Calculated properties

r²SCAN gives a (110) film of SrSc4Zn5 (about 7 Å thick (on the ordered crystal's own axes), with Ba for the outermost Sr) an average DOS within approximately ±0.2 eV of the Fermi level of 0.760 states/eV per atom.
PBEsol predicts that La6UO12 (R-3) has a unit-cell edge length a of 10.39 Å and a unit cell dimension c of 9.909 Å. As measured, it has a = 10.468, c = 9.982 Å (diffraction).
LDA predicts that a neutral Pt vacancy in NbRh2Pt (P4/mmm) (32-atom cell, from the pure elements) (remark: doubtful: it includes the strain energy of another functional's geometry) has an E_form of 3.56 eV.
PBEsol predicts that Li2KAsBr6 (11-20) (R-3, rhombohedral) (13.4 Å thick layer) has an electron affinity of 4.01 eV.
HSE06 predicts that a neutral Pt-on-Zn antisite in YPt2Zn (P4/mmm) (32-atom cell, from the pure elements) (remark: doubtful: it includes the strain energy of another functional's geometry) has an E_form of 0.12 eV.
r²SCAN gives a silver atom occupying a titanium lattice site in γ-AlTi (P4/mmm, tetragonal) (substituted fraction x = 1/16) a substitution energy E_sub of 1.15 eV.
r²SCAN predicts that Ni substituting for Ru (site 1 of 3) in Sc6Ru5Fe (C2/m) (1 in 10) has a substitution energy E_sub of -0.05 eV.
r²SCAN predicts that ordered Mg0.25Cd0.75S0.5Te0.5 (010) (Cm, monoclinic) (10.9 Å thick layer) has a calculated E_gap of 2.13 eV.
HSE03 gives MnCo2Zn (Fm-3m) a net magnetization of 1.69 μB per atom.
HSE12s predicts that a neutral Nb vacancy (site 4 of 5) in TaNb14Rh (P4/mmm) (32-atom cell) has an average DOS within approximately ±0.4 eV of the Fermi level of 0.889 states/eV per atom.
r²SCAN+D4+SOC gives the (110) surface of AgZn2Ga (P4/mmm) (4.8 Å film) a γ_surf of 0.67 J/m2.
r²SCAN+D3(BJ) gives a phosphorus atom occupying a sulfur lattice site (site 3 of 3) in PtTiS3Se (P3m1, trigonal) (substituted fraction x = 1/12) a substitution energy E_sub of 2.06 eV.
r²SCAN predicts that the (11-20) surface of MgSnCoF6 (P312) (10.6 Å film) (remark: doubtful: two programs disagree under PBEsol) has a γ_surf of 0.41 J/m2.
PBEsol gives PdScSi (11-20) (P-6m2, hexagonal) (10.6 Å thick layer) (remark: doubtful: the cells may differ in a second way, such as a distortion that only some of them made, so their differences needn't come from the stated change) a γ_surf of 1.80 J/m2.
HSE06 predicts that YPt2Ge (P63/mmc) has an average DOS within approximately ±0.4 eV of the Fermi level of 0.283 states/eV per atom.
PBEsol gives ZrSc2Mg2 (I4/mmm, tetragonal) an E_form of -0.05 eV per atom.